Formula; Symmetry; System; measured; Functional; Remark; Result
tetragonal silver indium sulfide; -; -; -; HSE06 hybrid DFT; -; lowest zone-center optical phonon frequency (negative if imaginary) 38.92 cm⁻¹
MgTaN2; I4_1/amd, tetragonal; -; -; r2SCAN meta-GGA; without LO-TO splitting; highest optical phonon frequency at Γ 593 cm⁻¹
Pb2Hg2Zn3Te7; R3m; on the lattice of Cd2Hg2Zn3Te7; -; PET-OMat-S (machine-learned potential); without LO-TO splitting; highest optical phonon frequency at Γ 187 cm⁻¹
IrAgCu3; Cm, monoclinic; (001) plane strained biaxially by +2.4%; -; SOGGA11; -; "mean density of states in a window of roughly ±0.2 eV centred on EF 0.612 states/eV per atom; strain energy Es 13.72 meV atom⁻¹; half-trace of the in-plane stress tensor (compression negative) 6.790 GPa"
ordered MgS0.5Te0.5; I-42d, tetragonal; -; -; evGW0@r2SCAN; -; calculated direct band gap 4.264 eV
Sn6SiC; P3m1, trigonal; -; -; MS0; -; calculated band gap 0.00 eV
HfTi2Ru3Fe3Ge3; Imm2, orthorhombic; -; -; SCAN0; -; calculated band gap 2.48 eV
zinc germanate; I-42m, tetragonal; -; Zn2GeO4 (R-3): volume = 13.41 Å³/atom (diffraction); DFT-LDA; -; V/N 12.6 A^3/atom